Calculated properties

| compound | space group | case | functional | result | measured |
|---|---|---|---|---|---|
| ordered Ge0.25Si0.75 | P21/m, no. 11 | at 4.5 GPa | DFT (PBE) | lattice parameter a 6.332 Å; lattice parameter b 3.832 Å; lattice constant c 6.633 Å; density 3.237 g/cc; average nearest-neighbour interatomic distance 2.341 Å; d_min(Ge–first shell) 2.362 Å | - |
| NiCu2Al | Cmmm | +1.5% biaxial strain in the (010) plane | DFT (PBE) | lattice parameter a 5.161 Å; lattice parameter b 6.946 Å; lattice constant c 2.757 Å; density 7.151 g/cc; average nearest-neighbour interatomic distance 2.565 Å; d_min(Al–first shell) 2.565 Å | - |
| Ta3O7F | Cmmm, no. 65 | - | DFT (PBE) | lattice parameter a 6.505 Å; lattice parameter b 10.80 Å; lattice constant c 3.875 Å; density 8.218 g/cc; average nearest-neighbour interatomic distance 1.984 Å | a = 6.478, b = 10.496, c = 3.907 Å (on the paper's own axes) |
| GaScO3 | P63/mmc, no. 194 | - | DFT (PBEsol) | lattice parameter a 3.284 Å; lattice constant c 11.70 Å; density 4.945 g/cc; average nearest-neighbour interatomic distance 1.965 Å | - |
| Sm3Co2B6 | P63/m | - | DFT (PBE) | lattice parameter a 8.459 Å; lattice constant c 5.135 Å | - |
| pyrite-type NiS2 | Pa-3 | - | DFT (PBEsol) | lattice parameter a 5.520 Å; density 4.849 g/cc; average nearest-neighbour interatomic distance 2.162 Å; d_min(Ni–first shell) 2.320 Å; distance from Ni to its farthest first-shell neighbor 2.320 Å | a = 5.689 Å (pyrite, single crystal, powder x-ray diffraction), density 4.45 g/cm³ (pycnometry) |
| GeSiCSn | R3m, no. 160 | - | DFT (PBEsol) | lattice parameter a 3.725 Å; lattice constant c 18.36 Å; density 5.226 g/cc; average nearest-neighbour interatomic distance 2.094 Å; d_min(Si–first shell) 1.889 Å; distance from Si to its farthest first-shell neighbor 1.889 Å | - |
| ordered MoS0.75Te1.25 | Pm, no. 6 | - | PBE+D3(BJ) | lattice parameter a 5.769 Å; lattice parameter b 3.354 Å; lattice constant c 13.52 Å; density 7.100 g/cc; average nearest-neighbour interatomic distance 2.528 Å; β (conventional cell) 92.05 degrees | - |
| tetragonal TiPbO3 | P4mm, no. 99 | - | DFT (PBE) | lattice parameter a 3.837 Å; lattice constant c 4.751 Å; density 7.194 g/cc; average nearest-neighbour interatomic distance 1.990 Å; d_min(Ti–first shell) 1.744 Å; distance from Ti to its farthest first-shell neighbor 1.744 Å | a = 3.904, c = 4.152 Å (tetragonal perovskite, 300 K), density 7.94 g/cm³ |
| Cd2SnMgS4 | C2/m, no. 12 | at 12 GPa | r2SCAN meta-GGA | lattice parameter a 12.26 Å; lattice parameter b 3.736 Å; lattice constant c 6.511 Å; density 5.617 g/cc; average nearest-neighbour interatomic distance 2.594 Å; average of the 6 shortest interatomic distances from the S site 2.640 Å | - |
| Ga6AlSb7 | Imm2 | +0.5% biaxial strain in the (001) plane | r2SCAN meta-GGA | lattice parameter a 4.369 Å; lattice parameter b 30.55 Å; lattice constant c 6.107 Å; density 5.286 g/cc; average nearest-neighbour interatomic distance 2.661 Å; d_min(Sb–first shell) 2.659 Å | - |
| ordered Ta0.5Nb0.5C | P-6, no. 174 | - | DFT (PBEsol) | lattice parameter a 5.248 Å; lattice constant c 6.003 Å; density 10.37 g/cc; average nearest-neighbour interatomic distance 2.152 Å; d_min(Ta–first shell) 2.134 Å; distance from Ta to its farthest first-shell neighbor 2.176 Å | - |
| ordered In0.5Ga0.5P0.5Sb0.5 | R3m, no. 160 | +0.75% uniaxial strain along [0001] | DFT (PBEsol) | lattice parameter a 4.204 Å; lattice constant c 21.29 Å; density 5.158 g/cc; average nearest-neighbour interatomic distance 2.556 Å; d_min(In–first shell) 2.540 Å; distance from In to its farthest first-shell neighbor 2.730 Å | - |
| GeSi4C | Cm, no. 8 | - | DFT (PBEsol) | lattice parameter a 12.05 Å; lattice parameter b 3.562 Å; lattice constant c 5.136 Å; density 3.275 g/cc; average nearest-neighbour interatomic distance 2.082 Å; β (conventional cell) 115.0 degrees | - |
| FeS | - | sheet | DFT (PBEsol) | lattice parameter a 3.554 Å; average nearest-neighbour interatomic distance 2.156 Å; thickness t measured between outermost atomic centres 2.442 Å | - |
| GeSiN2O | Cm, no. 8 | -1.2% biaxial strain in the (001) plane | DFT (PBEsol) | lattice parameter a 10.07 Å; lattice parameter b 2.949 Å; lattice constant c 4.799 Å; density 3.789 g/cc; average nearest-neighbour interatomic distance 1.701 Å; distance from Ge to its farthest first-shell neighbor 1.840 Å | - |